With GGA-PBEsol, we obtain for SrSi2 [Pnma] (remark: doubtful) a calculated minimum direct energy gap of 0.665 eV. When SrSi2 (P4132) is measured, the smallest direct gap is 0.04 eV (polycrystal, interband onset in infrared optical conductivity).